DFT results

compound; symmetry; system; method; remark; result; measured
tetragonal SnSc2; P4/nmm, No. 129; -; r2SCAN meta-GGA; -; "shear modulus 43 GPa; Young's modulus 107 GPa"; -
orthorhombic Ga5NiSr2Si; Pma2, No. 28; -; r2SCAN meta-GGA; -; formation energy -0.50 eV/atom; -
orthorhombic Zr5N6; Cmcm, No. 63; -; r2SCAN meta-GGA; -; magnetic moment 0.00 μB/atom; -
orthorhombic Bi2Ba2O7; Imma, No. 74; -; r2SCAN+rVV10; -; bulk modulus 116 GPa; -
orthorhombic RuY3O7; C2221, No. 20; -; r2SCAN meta-GGA; -; "shear modulus 83 GPa; Young's modulus 211 GPa"; -
cubic RhSbSe; P213, No. 198; -; G0W0 with spin-orbit coupling; -; calculated band gap 1.28 eV; -
tetragonal niobium(III) oxide; P4/m, No. 83; -; r2SCAN meta-GGA; -; "shear modulus 95 GPa; Young's modulus 250 GPa"; -
tetragonal VTaTi2N6; P4mm, No. 99; -; r2SCAN meta-GGA; -; formation energy -1.07 eV/atom; -
ZnSb2; P-3m1; -; r2SCAN+D4; -; bulk modulus 45 GPa; -
monoclinic CrNa2Cl4; P21/c, No. 14; -; r2SCAN+U; not an altermagnet; "spin polarisation of a current along its best direction 0.00 %; largest altermagnetic splitting 0.00 eV; mean altermagnetic splitting 0.000 eV"; -
orthorhombic Ru2TiCrBa3RbO12; Cmme, No. 67; -; r2SCAN meta-GGA; -; "shear modulus 111 GPa; Young's modulus 274 GPa"; -
orthorhombic Ir2NiO5; Pnma, No. 62; -; r2SCAN+U; -; formation energy -1.00 eV/atom; -
orthorhombic BiZnNa; Pnma, No. 62; start: HSE06; G₀W₀@HSE06 with spin-orbit coupling; -; "margin of the class by G0W0 0.58 eV; inversion energy by G0W0 (negative if inverted) -0.58 eV; lasting inversion energy by G0W0 -0.58 eV"; -
InAl2As3; Cc; -; r2SCAN+rVV10; -; magnetic moment 0.00 μB/atom; -
triclinic WAlO5; P-1, No. 2; -; r2SCAN+rVV10; the magnetic order is undecided; magnetic moment 0.07 μB/atom; -
hexagonal Mn3Mo2Si; P63/mmc, No. 194; (10-12) slab; r2SCAN+rVV10; -; surface energy 2.90 J/m2; -
Mo6Co5Si7; C2/m; -; r2SCAN meta-GGA; -; magnetic moment 0.00 μB/atom; -
monoclinic iron(II) oxide; C2/c, No. 15; -; r2SCAN+U; -; "density 5.80 g/cm³; energy above competing phases 18 meV/atom"; FeO (wüstite, Fm-3m): density 5.7 g/cm³
tetragonal Mn4YC4; I4/m, No. 87; (1 3 0) slab; r2SCAN meta-GGA; -; work function 3.64 eV; -
tetragonal RhMn2Ge; P4/mmm, No. 123; -; r2SCAN meta-GGA; -; "density 8.42 g/cm³; energy above competing phases 55 meV/atom; cohesive energy 4.31 eV/atom; states at Fermi level 0.58 per eV per atom"; -
cubic hafnium dinitride; Pa-3, No. 205; -; r2SCAN meta-GGA; -; volume 11.1 Å³/atom; -
monoclinic Zr2Te5; C2/m, No. 12; -; r2SCAN+rVV10; -; volume 32.3 Å³/atom; -
monoclinic CdCu2GeTeSe3; Cm, No. 8; -; r2SCAN+rVV10; -; formation energy -0.34 eV/atom; -
chalcopyrite copper aluminum disulfide; I-42d, No. 122; -; r2SCAN meta-GGA; -; volume 18.4 Å³/atom; volume 18.57 Å³/atom (diffraction)
monoclinic SiSe3; Cc, No. 9; -; r2SCAN+rVV10; -; volume 27.4 Å³/atom; -
monoclinic GaSmRbH7; P21/c, No. 14; -; r2SCAN meta-GGA; 4f levels left out; calculated least direct gap 1.30 eV; -
TiNb2C3; P-3m1; -; r2SCAN meta-GGA; -; magnetic moment 0.00 μB/atom; -
triclinic Cu4SrO3; P-1, No. 2; -; r2SCAN meta-GGA; -; calculated least direct gap 1.40 eV; -
trigonal Al2MgSe4; P-3m1, No. 164; -; HSE06 hybrid DFT; -; calculated band gap 2.05 eV; -
Bi2NiHfO6; P21/c; -; HSE06+D3; -; magnetic moment 0.00 μB/atom; -
tetragonal CdHgGeSiP4; I-4, No. 82; -; r2SCAN+rVV10; -; "density 5.18 g/cm³; energy above competing phases 7 meV/atom; cohesive energy 3.28 eV/atom"; -
Ag2Ir2O5; P1; -; r2SCAN meta-GGA; -; formation energy -0.66 eV/atom; -